Calculated properties

tetragonal NaLaSn2O6 (I-42m, tetragonal) by DFT-PBEsol → me* 0.31 mₑ
monoclinic Mg2Cd2ZnHgTe6 (C2, monoclinic) by DFT (LDA) → me* 0.08 mₑ
β-BiI, (001) biaxial strain, ε = +1.5% by revPBE+D3 → me* 0.20 mₑ [experimental value: BiI (C2/m): electron mass 0.15 m_e (2.6e+18 carriers per cm³, in the basal plane, Shubnikov-de Haas cyclotron mass)]
monoclinic Ga4B3P7 (Cm, monoclinic), -1.5% strain applied along the [001] axis by DFT-PBEsol → me* 0.34 mₑ
monoclinic Rb6GaAlO6 (Cm, monoclinic) by PBE+D3 → me* 0.37 mₑ
orthorhombic ZnPdO2 (Pmna, orthorhombic), (010) biaxial strain, ε = -2% by DFT-PBE → me* 0.53 mₑ
orthorhombic BaSrZr2O6 (Amm2, orthorhombic), +2.4% strain applied along the [001] axis by DFT-PBEsol → me* 0.53 mₑ
cubic BaTiO3, (001) biaxial strain, ε = -1.2% by DFT-PBEsol → me* 0.56 mₑ [experimental value: BaTiO3 (P4mm): electron mass 6.5 m_e (n-type)]
rhombohedral In3Ga2P4As (R3m, rhombohedral) by DFT (LDA) → me* 0.06 mₑ
B3 AlSb, ε = +1% along [111], all other strain components zero by DFT (r2SCAN) (remark: doubtful: the k-points may have missed a band edge, or a crossing of bands) → me* 0.34 mₑ [experimental value: unstrained AlSb (F-43m): electron mass 0.3 m_e (mean value)]
WMo3Te8 (Imm2), +2.4% uniaxial strain along [010] by rev-vdW-DF2 (remark: doubtful) → me* 0.49 mₑ
BiGaO3 (P63/mmc) by DFT-PBEsol → me* 0.30 mₑ
monoclinic GaB3N2P2 (Cm, monoclinic) by rev-vdW-DF2 → me* 0.45 mₑ
cubic Sr2HfSnO6 (Fm-3m, cubic) by r²SCAN+D3(BJ)-ATM → me* 0.36 mₑ
ZrTiO4 (Cmmm), -2% biaxial strain in the (001) plane by DFT-PBE (remark: doubtful) → me* 0.99 mₑ
hexagonal InAlO3 (P63/mmc, hexagonal), (0001) biaxial strain, ε = +0.75% by DFT (r2SCAN) → me* 0.29 mₑ
monoclinic ScAlO3 (Cm, monoclinic), -0.8% strain applied along the [100] axis by LAK (remark: doubtful) → me* 1.67 mₑ
trigonal ZrSiC2 (P3m1, trigonal) by DFT-PBEsol → me* 0.50 mₑ
ScInN2 (Pmn21), +2.4% uniaxial strain along [001], other dimensions held by DFT-PBEsol → me* 0.33 mₑ
trigonal KAlSiO4 (P31c, trigonal) by rSCAN → me* 0.50 mₑ
trigonal W4S5Se3 (P3m1, trigonal), (0001) biaxial strain, ε = -1% by AM05 → me* 0.58 mₑ
MgZnSn4O10 (Amm2), -2% biaxial strain in the (001) plane by DFT-PBEsol → me* 0.25 mₑ
tetragonal LaLuAl2O6 (I-42m, tetragonal), (100) biaxial strain, ε = +2.4% by DFT-PBEsol → me* 0.73 mₑ
2H-AgInO2 (P63/mmc), -2% biaxial strain in the (0001) plane by DFT-PBE (remark: doubtful: the gap is so narrow that the bands may be inverted) → me* 0.27 mₑ